Simulation summary

According to PBE0@PBE, AlY2BN4 in Cm (under 7.5 GPa pressure) has a calculated smallest direct gap of 4.112 eV.
At the GGA-PBE level, Al2Ga2GeO8 in C2/m (+2% [001] uniaxial strain) shows a calculated smallest direct gap of 2.960 eV.
According to GW (G0W0 from PBE), cubic HfO2 in Fm-3m has a calculated smallest direct gap of 5.486 eV. In experiments on HfO2 (phase not stated), the smallest direct gap is 5.9 eV.
According to GGA-PBE, ordered Ga0.75Al0.25N in P3m1 (-2.25% [0001] uniaxial strain) has a calculated smallest direct gap of 2.260 eV. In the lab, Ga0.75Al0.25N (alloy, P63mc) shows a band gap of 3.95 eV (film, 106 nm, 300 K, spectroscopic ellipsometry).